DFT results

Li₂PbPAs (space group P4mm, No. 99) by PET-MAD-S 1.6 (machine-learned potential) -> mean atomic volume 21 Å^3/atom
TaVN₂ (space group P4/mmm, No. 123) by DFT-r2SCAN -> mean atomic volume 10 Å^3/atom
PbSiP₂ (space group P3m1, No. 156), at 4 GPa by DFT (LDA) -> mean atomic volume 23 Å^3/atom
NbV₃O₈ (space group Cmmm, No. 65) by DFT-PBEsol -> mean atomic volume 10 Å^3/atom
Hf₂TiO₆ (space group I4/mmm, No. 139) by MACE-MPA-0 (machine-learned potential) -> mean atomic volume 10 Å^3/atom
WMo₃ (space group Cmmm, No. 65), -3% uniaxial strain along [010] by DFT-r2SCAN -> mean atomic volume 16 Å^3/atom
PtAu (space group R3̄m, No. 166) by PET-OMAD-S (machine-learned potential) -> mean atomic volume 16 Å^3/atom
Pt₂NiCu₉ (space group P4/mmm, No. 123) by DFT-PBEsol -> mean atomic volume 12 Å^3/atom
GeSi₃O₈ (space group P4̄, No. 81), +2% uniaxial strain along [100] by rigid-ion Morse (force field) -> mean atomic volume 18 Å^3/atom
akimotoite (magnesium metasilicate) (space group R3̄, No. 148) by PBE+D3(BJ) -> mean atomic volume 9 Å^3/atom; vs experimental value: volume 8.75 Å³/atom (diffraction)
W₂Mo₂S₃Se₅ (space group P3m1, No. 156), -1.5% biaxial strain in the (0001) plane by GFN1-xTB (tight binding) -> mean atomic volume 18 Å^3/atom
In₅Ga₃ (space group Pmmm, No. 47) by SevenNet-l3i5 (machine-learned potential) -> mean atomic volume 24 Å^3/atom
In₇AlP₈ (space group P4̄2m, No. 111) by DFT-PBE -> mean atomic volume 26 Å^3/atom
La₃NbO₇ (space group Cmcm, No. 63) by DFT-PBEsol -> mean atomic volume 15 Å^3/atom; vs experimental value: volume 15.01 Å³/atom (diffraction)
SrCaTi₂O₆ (space group I4̄2m, No. 121) by PET-MAD-S 1.6+D3(BJ) (machine-learned potential) -> mean atomic volume 11 Å^3/atom
BaSrZr₂O₆ (space group Pmm2, No. 25), +0.75% biaxial strain in the (001) plane by rigid-ion Morse (force field) (remark: doubtful) -> mean atomic volume 15 Å^3/atom